Calculated properties

ZnCdSeTe [P3m1, No. 156] by r2SCAN+D3(BJ)+SOC -> volume 28 Å³/atom
ScAlNAs [R3m] by DFT (r2SCAN) -> formation energy -0.9 eV/atom
Zn5Se3Te2 [Imm2, No. 44] by M08-SO -> theoretical smallest direct gap 3.485 eV
LaInF4 (lanthanum indium fluoride) [C2/c, No. 15] by DFT (r2SCAN) -> electron effective mass 0.60 m_e
TiTa2W3 [Amm2] by PET-MAD-S 1.6 (machine-learned potential) -> volume 17 Å³/atom
intermetallic Ba2AlAu [P3m1, No. 156] by DFT (PBEsol) -> resistivity at 300 K 169 μΩ cm
intermetallic Ga5Sn [Cmmm, No. 65] by DFT (LDA) -> volume 19 Å³/atom
bismuth niobate (BiNbO4) [C2/c, No. 15], biaxial ε∥ = -1%, (001) plane by hybrid DFT (HSE06) -> lattice constant a 7.074 Å, lattice constant b 11.13 Å, lattice constant c 5.064 Å, density 7.817 g/cm³, mean distance to the nearest neighbour 1.970 Å, shortest distance from Bi to its first shell of neighbours 2.349 Å [expt.: unstrained BiNbO4 (phase not stated): density = 7.297 g/cm³ (from XRD lattice parameters)]
SbAlB2P4 [Pm, No. 6] by HSE12s -> theoretical band gap 0.0 eV
Zn7CdS7Se [P3m1, No. 156] by DFT (r2SCAN) (remark: doubtful) -> lattice thermal conductivity along the c axis at 300 K 5.822 W/(m K)
millerite (nickel(II) sulfide) [R3m, No. 160] by PET-OMAD-S (machine-learned potential) -> volume 13 Å³/atom [expt.: volume = 13.96 Å³/atom (diffraction)]
pyrite-type NiAs2 [Pa-3] by DFT (PBEsol) -> formation energy -0.3 eV/atom
intermetallic Ga7Sn3 [C2/m, No. 12] by BEEF-vdW -> formation energy 0.0 eV/atom
ScCu2Ga3 [P6/mmm] by hybrid DFT (HSE06) -> lowest optical phonon at the zone centre (negative if imaginary) -37.94 cm⁻¹
Al3PSb2 [Imm2] by DFT (r2SCAN) -> longest distance from Sb to its first shell of neighbours 2.675 Å
AgCdPO4 [I-4, No. 82] by MACE-MPA-0 (machine-learned potential) -> lowest optical phonon at the zone centre (negative if imaginary) 35.10 cm⁻¹
Na2LiSbSeS3 [Cm, No. 8] by hybrid DFT (HSE06) -> theoretical smallest direct gap 2.731 eV
MgZnO2 [C2/m], at 10 GPa by DFT (r2SCAN) -> longest distance from Zn to its first shell of neighbours 2.105 Å, change in volume -4.823 %
TiHfNS [P63mc, No. 186] by hybrid DFT (HSE06) -> volume 13 Å³/atom
Cd2Zn2S3Se [R3m] by PET-OMat-S+D3(BJ) (machine-learned potential) -> shear modulus (Hill average) 21.58 GPa, Young's modulus (Hill average) 58.04 GPa, elastic constant C11 95.13 GPa, elastic constant C12 45.24 GPa, elastic constant C13 42.23 GPa, elastic constant C33 112.4 GPa
dicalcium cuprate (Ca2CuO3) [Immm, No. 71], biaxial ε∥ = -2%, (100) plane by hybrid DFT (HSE06) -> lowest optical phonon at the zone centre (negative if imaginary) 169.4 cm⁻¹
cadmium bromide (CdBr2) [Fm-3m, No. 225] by hybrid DFT (HSE06) -> theoretical band gap 1.4 eV [expt.: CdBr2 (R-3m): band gap = 4.5 eV]
Ir2Si (iridium silicide) [P-62m, No. 189] by SG4 -> formation energy -0.4 eV/atom
CaNi2P4 [I4/mmm] by DFT (PBEsol) -> resistivity at 300 K 50 μΩ cm
CaLa3 [P-6m2], on the lattice of CaY3 by r2SCAN-L (remark: doubtful) -> mean Fermi velocity 1.884 10⁵ m/s
AgBS2 [C2/c, No. 15], biaxial ε∥ = -1%, (001) plane by r2SCAN+rVV10 -> theoretical smallest direct gap 2.212 eV
BaPdGe3 (barium palladium germanide) [I4mm, No. 107], uniaxial strain ∥ [110]: -3%, transverse dimensions constant by SevenNet-l3i5 (machine-learned potential) (remark: without LO-TO splitting) -> highest zone-center phonon 189 cm-1
In3AlN3Sb [Pmm2] by PET-OMat-S (machine-learned potential) (remark: without LO-TO splitting) -> highest zone-center phonon 569 cm-1
vacancy-ordered double perovskite cesium zirconium bromide by r2SCAN+D3(BJ) (remark: doubtful) -> electron effective mass 1.67 m_e
tristrontium silicate (Sr3SiO5) [I4/mcm, No. 140] by optB88-vdW (remark: doubtful: it includes the strain energy of another functional's geometry) -> formation energy -3.3 eV/atom
KPN2 [Fd-3m, No. 227] by DFT (PBEsol) (remark: without LO-TO splitting) -> highest zone-center phonon 1318 cm-1
KF [Fm-3m], -0.8% biaxial strain in the (111) plane by DFT (r2SCAN) -> lowest optical phonon at the zone centre (negative if imaginary) 200.7 cm⁻¹